We ran r2SCAN on ordered Hg₀.₅Cd₀.₅S (No. 123) and found that its density of states within about 0.2 eV of the Fermi level is 0.195 states/eV per atom and its mean Fermi velocity is 4.836 10⁵ m/s.
When Cu₂V₃TaO₈ (No. 166) is calculated with PBE+U, the energy of formation is -2.25 eV/atom.
We ran PBE+D3(BJ) on WVS₂Te₂ (No. 156) (+3% biaxial strain in the (0001) plane) and found that its volume is 21.1 Å³/atom.
We ran rev-vdW-DF2 on TaReS3Te (P3m1) and found that its volume is 19.6 Å³/atom.
We ran MACE-MPA-0 (machine-learned potential) on EuBaTi₂O₆ (No. 123) and found that its bulk modulus is 175 GPa.
We ran HSE06@PBE on HfSnO4 (Pmn21) and found that its calculated smallest direct gap is 3.752 eV.
We ran rSCAN on a two-dimensional (2D) nanosheet of MnBiSbTe₄ and found that its calculated band gap is 0.87 eV.
We ran PBEsol on ordered Hf₀.₇₅Ti₀.₂₅O₂ (No. 71) (+2.25% biaxial strain in the (001) plane) and found that its longest distance from Ti to its first shell of neighbours is 2.076 Å and its strain normal to the (001) plane is -0.776 %.
When ordered Mg₀.₂₅Zn₀.₇₅O (No. 6) is calculated with GW (G₀W₀@PBE), the calculated smallest direct gap is 2.423 eV. When Mg0.25Zn0.75O (alloy, P63mc) is measured, the band gap is 3.83 eV (film, optical absorption).
When Ba₂BiNbO₆ (No. 123) (at 2.5 GPa) is calculated with r²SCAN+D3(BJ)-ATM, the density of states within about 0.2 eV of the Fermi level is 0.125 states/eV per atom.
We ran PET-OMAD-S (machine-learned potential) on Zr₂Ni (No. 140) (at 2 GPa) and found that its lowest optical phonon at the zone centre (negative if imaginary) is 101.4 cm⁻¹.
We ran PBEsol on MoN (molybdenum mononitride) (No. 186) and found that its lowest optical phonon at the zone centre (negative if imaginary) is 89.60 cm⁻¹.
We ran PET-OMAD-S (machine-learned potential) on Pt₂LaZn (No. 123) (remark: without LO-TO splitting) and found that its top optical phonon is 157 cm-1.
We ran PBE on YCu₂PS₂ (No. 139) and found that its volume is 20.9 Å³/atom.
We ran PBE on Co₃NiSi₈ (No. 166) (+2% biaxial strain in the (10-10) plane) and found that its lattice constant a is 3.764 Å, its lattice constant c is 38.01 Å, its density is 4.828 g/cm³, its mean distance to the nearest neighbour is 2.319 Å, its shortest distance from Co to its first shell of neighbours is 2.303 Å and its longest distance from Co to its first shell of neighbours is 2.368 Å.
When Al₆P₅As (No. 8) is calculated with GFN1-xTB (tight binding), the bulk modulus is 54 GPa.